* Zn2MgWO6 (I4/m): PBE E_f -1.7 eV atom⁻¹
* vanadium disulfide, two-dimensional crystal, +1% in-plane biaxial strain: HSE06 ionization energy 6.7 eV
* indium monosulfide, two-dimensional crystal, +1.5% in-plane biaxial strain: PBEsol+D3 ionization energy 6.4 eV
* CSi3 (R-3m): r²SCAN density ρ 2.607 g cm⁻³, mean distance to the closest neighbouring atom 2.088 Å, length of lattice vector a 4.735 Å, unit cell dimension c 9.473 Å, average distance from the C site to its 6 nearest neighbors 2.088 Å
* InAlO3 (R-3): r²SCAN length of lattice vector a 5.098 Å, unit cell dimension c 14.03 Å, density ρ 5.988 g cm⁻³, mean distance to the closest neighbouring atom 1.935 Å
* Sc3AlO6 (Cm): PBEsol E_f -3.4 eV atom⁻¹
* YIn2AlO6 (R3), uniaxial strain ε = -0.8% along [0001]: PBE calculated minimum vertical band gap 2.163 eV
* zinc-blende ZnSe (F-43m): PBEsol mean atomic volume 22 A^3/atom; vs experiment: volume = 22.55 Å³/atom (diffraction)
* In3GaP4 (P-43m): HSE06@PBE calculated energy gap 1.3 eV; vs experiment: In0.75Ga0.25P (P63mc): band gap = 1.6 eV (nanostructure, 10 K, photoluminescence assigned to band-to-band emission)
* CdZnTe2 (Cm), ε_biax = +1.5% in the (001) plane: optB88-vdW effective mass of electrons 0.07 m_e
* CoZnO2 (P3m1), P3m1 chemical order, 33% hetero-pairs: PBE largest on-site spin moment 2.451 Bohr magnetons
* Ruddlesden–Popper bilayer strontium ruthenate (I4/mmm), uniaxial strain ε = -3% along [110]: PBEsol (remark: doubtful) largest on-site spin moment 0.553 Bohr magnetons, total energy per atom referenced to zero strain 1.533 meV atom⁻¹
* wurtzite BeO (P63mc): PBEsol length of lattice vector a 2.696 Å, unit cell dimension c 4.378 Å, density ρ 3.014 g cm⁻³, mean distance to the closest neighbouring atom 1.646 Å; vs experiment: a = 2.698, c = 4.377 Å (alpha, 298 K), density = 3.01 g/cm³ (wurtzite, X-ray density)
* cubic germanium selenide, 1 GPa: MACE-MPA-0 (machine-learned potential) mean atomic volume 22 A^3/atom; vs experiment: GeSe (Pnma) at ambient pressure: volume = 22.91 Å³/atom (diffraction)
* RbAgIn2Br8 (P-1), 2 GPa: r²SCAN mean atomic volume 29 A^3/atom
* Al5P2As2Sb (R3m): PET-OMAD-S (machine-learned potential) (remark: without LO-TO splitting) highest optical phonon frequency at Γ 440 1/cm
* Hf4Zr4C3N5 (Cm), +5.4% shear strain between [100] and [010]: revPBE calculated energy gap 0.0 eV
* ZrPtS4 (C2/m), uniaxial strain ε = -0.8% along [001]: SCAN calculated minimum vertical band gap 1.004 eV
* Bi2FeAlO6 (R3), ε_biax = -0.75% in the (0001) plane: MACE-MPA-0 (machine-learned potential) mean atomic volume 12 A^3/atom
* TaNbRu2 (P4/mmm), -3% biaxial strain in the (100) plane: PBE (remark: doubtful) mean carrier speed at the Fermi energy 3.428 10⁵ m/s
* In2PAs (P-4m2): PBEsol lowest zone-centre optic mode frequency (negative when imaginary) 46.16 1/cm
* NbWMo2S8 (Cm), 1.5 GPa: GFN1-xTB (tight binding) mean atomic volume 17 A^3/atom
* Sn3GeO8 (Cm): PBE mean first-shell distance at the Sn site 2.058 Å
* magnetite (ferroferric oxide) (Fd-3m), uniaxial strain ε = -2% along [001]: SevenNet-l3i5 (machine-learned potential) mean atomic volume 11 A^3/atom; vs experiment: unstrained Fe3O4 (Fd-3m): volume = 10.56 Å³/atom (diffraction)